Formula	Space group	System	Theory	Result	observed
CsK3Cl4	Pm-3m	-	DFT (PBE)	lattice constant a 6.615 Å; density 2.249 g/cm³; mean distance to the nearest neighbour 3.308 Å; shortest distance from Cl to its first shell of neighbours 3.308 Å; longest distance from Cl to its first shell of neighbours 3.308 Å	-
Ga4Al4N5P3	Pm	-	DFT (PBE)	lattice constant a 4.784 Å; lattice constant b 3.439 Å; lattice constant c 13.97 Å; density 3.971 g/cm³; mean distance to the nearest neighbour 2.008 Å; β of the conventional cell 90.32 °	-
GaAl3B2P6	Cm	-	DFT (PBE)	lattice constant a 13.71 Å; lattice constant b 3.612 Å; lattice constant c 8.767 Å; density 2.836 g/cm³; mean distance to the nearest neighbour 2.151 Å; β of the conventional cell 105.0 °	-
Sc₄InN₅	#12	+1.6% biaxial strain in the (001) plane	DFT (PBE)	lattice constant a 10.83 Å; lattice constant b 3.282 Å; lattice constant c 7.880 Å; density 5.003 g/cm³; mean distance to the nearest neighbour 2.236 Å; shortest distance from N to its first shell of neighbours 2.205 Å	-
PbSrTi₂O₆	#123	-	DFT (PBE)	lattice constant a 3.955 Å; lattice constant c 7.916 Å; density 6.526 g/cm³; mean distance to the nearest neighbour 2.136 Å; shortest distance from Pb to its first shell of neighbours 2.796 Å; longest distance from Pb to its first shell of neighbours 2.826 Å	-
FeMnNi	#42	-	DFT (PBE)	lattice constant a 3.496 Å; lattice constant b 3.574 Å; lattice constant c 10.61 Å; density 8.489 g/cm³; mean distance to the nearest neighbour 2.469 Å; shortest distance from Fe to its first shell of neighbours 2.454 Å	-
stannite-type copper manganese tin sulfide	-	+3% biaxial strain in the (110) plane	DFT (PBEsol)	lattice constant a 5.432 Å; lattice constant c 11.01 Å; density 4.395 g/cm³; mean distance to the nearest neighbour 2.330 Å; shortest distance from S to its first shell of neighbours 2.296 Å; longest distance from S to its first shell of neighbours 2.483 Å	unstrained Cu2MnSnS4 (I-42m): a = 5.548, c = 10.844 Å (single crystal, 293 K, single-crystal X-ray diffraction); unstrained Cu2MnSnS4 (tetragonal, I-42m): density 4.343 g/cm³ (X-ray density)
Cu2HgSiSe4	I-4	-	DFT (PBEsol)	lattice constant a 5.605 Å; lattice constant c 11.25 Å; density 6.309 g/cm³; mean distance to the nearest neighbour 2.380 Å; shortest distance from Se to its first shell of neighbours 2.323 Å; longest distance from Se to its first shell of neighbours 2.635 Å	Cu2HgSiSe4 (wurtz-stannite, Pmn21): density 6.248 g/cm³ (300 K, X-ray)
CsAlMo2O8	P-3m1	at 1.5 GPa	DFT (PBEsol)	lattice constant a 5.557 Å; lattice constant c 7.646 Å; density 3.896 g/cm³; mean distance to the nearest neighbour 1.879 Å; mean distance from the Cs site to its 6 nearest neighbours 3.114 Å	CsAlMo2O8 (P-3m1) at ambient pressure: a = 5.551, c = 8.037 Å (295 K)
Fe2Si	P63/mmc	at 6 GPa	DFT (PBEsol)	lattice constant a 3.937 Å; lattice constant c 4.778 Å; density 7.239 g/cm³; mean distance to the nearest neighbour 2.312 Å; shortest distance from Si to its first shell of neighbours 2.273 Å; longest distance from Si to its first shell of neighbours 2.568 Å	Fe2Si (phase not stated) at ambient pressure: density 7 g/cm³
TaWCN	#160	-3% uniaxial strain along [0001]	DFT (PBEsol)	lattice constant a 3.145 Å; lattice constant c 14.76 Å; density 15.40 g/cm³; mean distance to the nearest neighbour 2.138 Å; shortest distance from C to its first shell of neighbours 2.087 Å; longest distance from C to its first shell of neighbours 2.162 Å	-
PZT 50/50 (Pb₂ZrTiO₆)	#99	-1.2% biaxial strain in the (110) plane	DFT (PBEsol)	lattice constant a 5.621 Å; lattice constant c 4.220 Å; density 8.091 g/cm³; mean distance to the nearest neighbour 2.033 Å; shortest distance from Zr to its first shell of neighbours 1.979 Å; longest distance from Zr to its first shell of neighbours 2.242 Å	-